DFT results

* trigonal lithium hexafluorozirconate: DFT-LDA lattice parameter along the a axis 4.851 angstrom, unit-cell edge length c 4.560 angstrom; vs measured: a = 4.97, c = 4.66 Å
* Ni3(BO3)2 [Pnnm]: revPBE lattice parameter along the a axis 4.504 angstrom, b 5.531 angstrom, unit-cell edge length c 8.431 angstrom; vs measured: a = 4.459, b = 5.396, c = 8.297 Å (diffraction, on the paper's own axes)
* potassium chromate [Pnma]: r²SCAN+D3 lattice parameter along the a axis 7.590 angstrom, b 5.797 angstrom, unit-cell edge length c 10.264 angstrom; vs measured: a = 7.663, b = 5.922, c = 10.388 Å (diffraction, on the paper's own axes)
* C14 Os₂Y: BLYP lattice parameter along the a axis 5.374 angstrom, unit-cell edge length c 9.049 angstrom; vs measured: a = 5.303, c = 8.786 Å (MgZn2 type)
* orthorhombic copper zinc silicon sulfide: SCAN lattice parameter along the a axis 7.298 angstrom, b 6.389 angstrom, unit-cell edge length c 6.099 angstrom; vs measured: a = 7.437, b = 6.4, c = 6.139 Å (single crystal, 296 K, single-crystal X-ray diffraction, on the paper's own axes)
* marcasite-type osmium diantimonide: B3LYP lattice parameter along the a axis 6.010 angstrom, b 6.795 angstrom, unit-cell edge length c 3.298 angstrom; vs measured: a = 5.938, b = 6.696, c = 3.204 Å (298 K, diffraction, on the paper's own axes)
* L12 In₃Tm: LAK lattice parameter along the a axis 4.667 angstrom; vs measured: a = 4.561 Å (ordered Cu3Au type)
* argutite (germanium dioxide): DFT-LDA lattice parameter along the a axis 4.379 angstrom, unit-cell edge length c 2.865 angstrom; vs measured: a = 4.404, c = 2.858 Å (tetragonal)
* NiLa [Cmcm]: r²SCAN+rVV10 lattice parameter along the a axis 3.798 angstrom, b 10.882 angstrom, unit-cell edge length c 4.309 angstrom; vs measured: a = 3.907, b = 10.81, c = 4.396 Å (on the paper's own axes)
* V4O7 [P-1]: PBE+U lattice parameter along the a axis 5.608 angstrom, b 6.929 angstrom, unit-cell edge length c 7.042 angstrom, angle between the b and c axes 63.24 °, lattice parameter β 71.45 °, lattice angle γ 76.47 °; vs measured: a = 5.504 Å (four-circle X-ray diffraction, on the paper's own axes)
* Pd₂LaAs₂ [I4/mmm]: LAK lattice parameter along the a axis 4.381 angstrom, unit-cell edge length c 10.683 angstrom
* LaIr3 [R-3m]: BLYP lattice parameter along the a axis 5.510 angstrom, unit-cell edge length c 27.192 angstrom; vs measured: a = 5.32, c = 26.34 Å (rhombohedral PuNi3 type, hexagonal setting, diffraction)
* KSb5S8 [Pc]: r²SCANh lattice parameter along the a axis 8.352 angstrom, b 19.757 angstrom, unit-cell edge length c 12.371 angstrom, lattice parameter β 131.56 °
* 1T-zirconium diselenide: SCAN lattice parameter along the a axis 3.804 angstrom, unit-cell edge length c 6.361 angstrom; vs measured: a = 3.766, c = 6.15 Å
* barium zinc oxysulfide [Cmcm]: r²SCANh lattice parameter along the a axis 3.954 angstrom, b 12.882 angstrom, unit-cell edge length c 6.117 angstrom; vs measured: a = 3.962, b = 12.854, c = 6.117 Å (240 K, diffraction, on the paper's own axes)
* IrSe2 [Pnma]: PBE+D3 lattice parameter along the a axis 20.959 angstrom, b 3.764 angstrom, unit-cell edge length c 5.942 angstrom; vs measured: a = 20.94, b = 3.74, c = 5.93 Å (diffraction, on the paper's own axes)
* BaV₂O₆·H₂O [P2₁2₁2₁]: SCAN lattice parameter along the a axis 7.369 angstrom, b 8.979 angstrom, unit-cell edge length c 9.746 angstrom
* chalcopyrite copper gallium diselenide [I-42d]: PBE0 lattice parameter along the a axis 5.644 angstrom, unit-cell edge length c 11.102 angstrom; vs measured: a = 5.596, c = 11.004 Å (chalcopyrite)
* sulvanite Cu3NbSe4 [P-43m]: rev-vdW-DF2 lattice parameter along the a axis 5.641 angstrom; vs measured: a = 5.655 Å (powder XRD)
* antifluorite sodium oxide: SCAN lattice parameter along the a axis 5.480 angstrom; vs measured: a = 5.56 Å (fcc, 298 K)
* CePt [Cmcm]: r²SCAN+D3 lattice parameter along the a axis 3.864 angstrom, b 11.110 angstrom, unit-cell edge length c 4.401 angstrom; vs measured: a = 3.884, b = 10.845, c = 4.516 Å (diffraction, on the paper's own axes)
* NbCsB₂O₆ [Pmn2₁]: revPBE lattice parameter along the a axis 7.652 angstrom, b 4.266 angstrom, unit-cell edge length c 9.922 angstrom; vs measured: a = 7.527, b = 3.988, c = 9.717 Å (diffraction, on the paper's own axes)
* AlB2-type scandium diboride: BEEF-vdW lattice parameter along the a axis 3.139 angstrom, unit-cell edge length c 3.520 angstrom; vs measured: a = 3.146, c = 3.517 Å (AlB2 type)
* cubic mercury telluride [F-43m]: r²SCANh lattice parameter along the a axis 6.551 angstrom; vs measured: a = 6.462 Å (zincblende, 298 K)